{"compound": "Hg6SSe2Te3", "space_group": "Pmm2, no. 25", "method": "PET-OMAD-S (machine-learned potential)", "remark": "without LO-TO splitting", "highest optical phonon frequency at Γ [cm-1]": 235}
{"compound": "Pt8Ni", "space_group": "I4/mmm, no. 139", "method": "PBEsol", "remark": "without LO-TO splitting", "highest optical phonon frequency at Γ [cm-1]": 189}
{"compound": "TmCd3", "space_group": "Pm-3m, no. 221", "method": "PBEsol+U", "remark": "without LO-TO splitting", "highest optical phonon frequency at Γ [cm-1]": 120}
{"compound": "GeC", "space_group": "P6_3/mmc, no. 194", "system": "uniaxial [0001] strain of -3.6%, laterally clamped", "method": "r²SCAN+rVV10", "remark": "without LO-TO splitting", "highest optical phonon frequency at Γ [cm-1]": 870}
{"compound": "RbTaF6", "space_group": "R-3m", "method": "PET-MAD-S 1.6 (machine-learned potential)", "remark": "without LO-TO splitting", "highest optical phonon frequency at Γ [cm-1]": 687}
{"compound": "ZnSnS2", "space_group": "Pmmm", "method": "PET-OMat-S (machine-learned potential)", "remark": "without LO-TO splitting", "highest optical phonon frequency at Γ [cm-1]": 272}
{"compound": "Hf2Ta3As4", "space_group": "Cm, no. 8", "method": "PET-MAD-S 1.6 (machine-learned potential)", "remark": "without LO-TO splitting", "highest optical phonon frequency at Γ [cm-1]": 255}
{"compound": "MgNi2O4", "space_group": "Fd-3m, no. 227", "method": "SevenNet-0 (machine-learned potential)", "remark": "without LO-TO splitting", "highest optical phonon frequency at Γ [cm-1]": 526}
{"compound": "Ca8Bi3SbO2", "space_group": "Amm2, no. 38", "method": "MACE-MPA-0 (machine-learned potential)", "remark": "without LO-TO splitting", "highest optical phonon frequency at Γ [cm-1]": 324}
{"compound": "AgGaClBr3", "space_group": "P1, no. 1", "method": "r2SCAN", "remark": "without LO-TO splitting", "highest optical phonon frequency at Γ [cm-1]": 347}
{"compound": "Nb3VSe8", "space_group": "P-6m2", "method": "rVV10", "remark": "without LO-TO splitting", "highest optical phonon frequency at Γ [cm-1]": 300}
{"compound": "AgPdSn", "space_group": "F-43m, no. 216", "method": "PET-OMat-S (machine-learned potential)", "remark": "without LO-TO splitting", "highest optical phonon frequency at Γ [cm-1]": 160}
{"compound": "NaCl-type SnP", "method": "PBEsol", "remark": "without LO-TO splitting", "highest optical phonon frequency at Γ [cm-1]": 138}
{"compound": "CdCu2I4", "space_group": "I-42m, no. 121", "method": "MACE-MPA-0+D3(BJ) (machine-learned potential)", "remark": "without LO-TO splitting", "highest optical phonon frequency at Γ [cm-1]": 143}
{"compound": "HgBe2SeTe2", "space_group": "C222, no. 21", "method": "PBEsol", "remark": "without LO-TO splitting", "highest optical phonon frequency at Γ [cm-1]": 464}
{"compound": "WCu12", "space_group": "Im-3, no. 204", "method": "SevenNet-l3i5 (machine-learned potential)", "remark": "without LO-TO splitting", "highest optical phonon frequency at Γ [cm-1]": 258}
{"compound": "Ba2TiTaO6", "space_group": "Fm-3m, no. 225", "method": "PBEsol", "remark": "without LO-TO splitting", "highest optical phonon frequency at Γ [cm-1]": 746}
{"compound": "Au2Pb3", "space_group": "P63/mmc", "method": "PET-OMat-S (machine-learned potential)", "remark": "without LO-TO splitting", "highest optical phonon frequency at Γ [cm-1]": 105}
{"compound": "zavaritskite (BiOF)", "method": "r2SCAN", "remark": "without LO-TO splitting", "highest optical phonon frequency at Γ [cm-1]": 476}
{"compound": "COS", "space_group": "R3m, no. 160", "system": "under 0.5 GPa", "method": "r²SCAN+D3(BJ)", "remark": "without LO-TO splitting", "highest optical phonon frequency at Γ [cm-1]": 2053, "experimental value": "COS (R3m): highest zone-centre phonon = 2004 cm⁻¹ (film, 65 K, infrared transmission at normal incidence)"}
{"compound": "HfAu4Zn", "space_group": "C2/m, no. 12", "method": "MACE-MPA-0 (machine-learned potential)", "remark": "without LO-TO splitting", "highest optical phonon frequency at Γ [cm-1]": 155}
{"compound": "TiNiCu2", "space_group": "F-43m", "method": "EAM (force field)", "remark": "without LO-TO splitting", "highest optical phonon frequency at Γ [cm-1]": 271}
{"compound": "LiAuF2", "space_group": "R-3m, no. 166", "method": "PBEsol", "remark": "without LO-TO splitting", "highest optical phonon frequency at Γ [cm-1]": 491}
{"compound": "Ti4PtNiAl6", "space_group": "Imm2, no. 44", "method": "EAM (force field)", "remark": "without LO-TO splitting", "highest optical phonon frequency at Γ [cm-1]": 305}